Mg3Cr2Si3O12 in Ia-3d | DFT (r2SCAN) | cell volume per atom: 10 Å³ per atom [experiment: volume = 9.86 Å³/atom (diffraction)]
strontium tantalum nitride (Sr5TaN5) in Pbcm | DFT (r2SCAN) | cell volume per atom: 19 Å³ per atom
magnesium molybdenum oxide (MgMo2O6) in P2_1/c | hybrid DFT (HSE06) | cell volume per atom: 11 Å³ per atom
GeSb4S4 in P-3m1 | r²SCAN+rVV10 | cell volume per atom: 25 Å³ per atom
Y2CoSn6 in Cmmm | DFT (r2SCAN) | cell volume per atom: 24 Å³ per atom
orthorhombic LiInSe2 | r²SCANh | cell volume per atom: 26 Å³ per atom
Sc2VCo3 in R-3m | DFT (r2SCAN) | cell volume per atom: 14 Å³ per atom
SrAu2GeSe4 in I222 | r²SCAN+rVV10 | cell volume per atom: 26 Å³ per atom
indium aluminum nitride (In2AlN3) in P6_3mc | DFT (r2SCAN) | cell volume per atom: 14 Å³ per atom
Rb2TeO4 in P21/c | r²SCAN+rVV10 | cell volume per atom: 18 Å³ per atom
calcium ruthenium oxide (Ca4Ru6O19) in I23 | DFT (r2SCAN) | cell volume per atom: 13 Å³ per atom
In5SnSb3Te in P1 | DFT (r2SCAN) | cell volume per atom: 36 Å³ per atom
TiSn(BO3)2 in R-3 | DFT (r2SCAN) | cell volume per atom: 11 Å³ per atom
KLaSiSe4 in P21 | DFT (r2SCAN) | cell volume per atom: 30 Å³ per atom
CsTbTe4 in P4/nbm | hybrid DFT (HSE06) | cell volume per atom: 38 Å³ per atom
barium uranium nitride (Ba2UN3) in C2/c | DFT (r2SCAN) | cell volume per atom: 19 Å³ per atom
scandium iridium zinc oxide (Sc6IrZnO) in F-43m | DFT (r2SCAN) | cell volume per atom: 18 Å³ per atom
chromium niobium sulfide (CrNb3S6) in P6_322 | DFT (r2SCAN) | cell volume per atom: 18 Å³ per atom
B2 CaCd | DFT (r2SCAN) | cell volume per atom: 28 Å³ per atom
lanthanum copper germanide (La3Cu2Ge4) in C2/m | DFT (r2SCAN) | cell volume per atom: 22 Å³ per atom
Mg4AuSn in Pnma | DFT (r2SCAN) | cell volume per atom: 21 Å³ per atom
scandium nickel germanide (Sc3Ni4Ge4) in Immm | r²SCAN+rVV10 | cell volume per atom: 15 Å³ per atom
Sc-Pt-Cu compound ScPtCu2 in Pmmn | DFT (r2SCAN) | cell volume per atom: 15 Å³ per atom
titanium molybdenum arsenide (TiMoAs2) in P-3m1 | DFT (r2SCAN) | cell volume per atom: 16 Å³ per atom